Simulation summary

crystal, symmetry, system, observed, functional, remark, computed bandgap [eV]
WSSe, P-6m2, -, "WSSe (P3m1): optical gap = 1.9 eV (film, 1 layer, 0 K, photoluminescence)", SCAN, -, 0.86
smithsonite (ZnCO3), "R-3c, No. 167", "-3.6% strain along [0001], no Poisson relaxation", -, HSE06@PBE, -, 5.99
SnSb2Te4, -, "sheet, +6% uniaxial strain in its plane, at right angles to a shortest lattice vector, other dimensions held", -, LDA, doubtful: the gap is so narrow that the bands may be crossed or inverted, 0.14
MnS, "P63/mmc, No. 194", at 20 GPa, -, GGA-PBE, -, 0.00
InAlO3, "R3c, No. 161", biaxially strained by +1% in the (0001) plane, -, PBE0@PBE, -, 4.42
ZrTiO4, "Cmmm, No. 65", biaxially strained by -0.8% in the (100) plane, "unstrained ZrTiO4 (alloy, Pbcn): band gap = 3.65 eV (diffuse reflectance at room temperature)", GGA-PBE, -, 2.07
KFeSSe, "Cc, No. 9", "+3.6% biaxial strain parallel to (001), zero out-of-plane strain", -, GGA-PBE, not the ground state, 0.00
NiI2, -, free-standing 2D crystal, -, HSE, -, 2.43
cubic CsPbBr3, -, biaxially strained by -1% in the (111) plane, -, HSE, -, 2.28
Mg3Zn2Se5, "Immm, No. 71", -, -, rSCAN, -, 0.97
CsSn2Cl5, I4/mcm, -1% biaxial strain in the (001) plane, -, GGA-PBE, -, 3.08
Pb2SSe, -, free-standing 2D crystal, -, HSE06@PBE, -, 1.86